DFT results

crystal; space group; system; method; remark; magnetic moment [μB per atom]; lab value
MnCu4In; F-43m; -; PBEsol; -; 0.67; -
BaMn2Bi2; I4/mmm; under 1 GPa pressure; r²SCAN+rVV10; -; 0.00; -
Ni5Ge; Cmmm; -; PBEsol; -; 0.10; -
FeAg2Cu; P4/mmm; -; r²SCAN+rVV10; -; 0.76; -
Fe2Co3Ge; P-3m1; -; LDA; -; 1.70; -
LuMnNO; P4/mmm; -; PBEsol; not the ground state; 1.12; -
MoFe2ScN; P4/mmm; constrained to the MoFe2GaN lattice; HSE06; -; 0.85; -
TiVS3Se; Cm; -; rVV10; -; 0.17; -
DyGeTe3; P-31m; -; rVV10; -; 0.98; -
Sc6Co3NiZn2; I4mm; -; r2SCAN; -; 0.15; -
Ag2FeInO4; C2/m; -; PBEsol; -; 0.00; -
BaNi2Pb2O7; I4/mmm; constrained to the BaNi2Sn2O7 lattice; PBEsol; -; 0.29; -
FeRh3Al2; P4/mmm; uniaxially strained by -3% along [100]; PBEsol; -; 0.67; -
Fe2Ga2S5; P-3m1; -; HSE06; not the ground state; 0.89; -
Ba2ZrMnO6; Fm-3m; -; SCAN; not the ground state; 0.30; -
Ti2Co3; I4/mmm; constrained to the Fe2Co3 lattice; MS1; -; 0.47; -
FeIr2Al3; P4/mmm; -; BEEF-vdW; -; 0.00; -
VIrO4; Cmmm; -; r²SCAN+SOC; -; 0.11; -
YCrF6; R-3; -4.5% equibiaxial strain in (0001); r²SCAN+rVV10; -; 0.38; -
nickel(II) orthosilicate (Ni2SiO4); Fd-3m; +3% equibiaxial strain in (111); TASK; -; 0.57; -
Mn2CoIn; F-43m; -0.5% biaxial strain in the (111) plane; PBEsol; not the ground state; 1.90; unstrained Mn2CoIn (F-43m): saturation moment per atom 0.475 μB (polycrystal, 5 K, SQUID)
tetragonal monostrontium ruthenate; I4/mcm; +1% equibiaxial strain in (110); PBEsol; -; 0.33; unstrained SrRuO3 (orthorhombic): saturation moment per atom 0.28 μB (low temperature)
B2 MnPd; -; +2% equibiaxial strain in (110); r²SCAN+rVV10; not the ground state; 2.30; -
Pb2FeNbO6; P4/mmm; -; HSE06; -; 0.50; -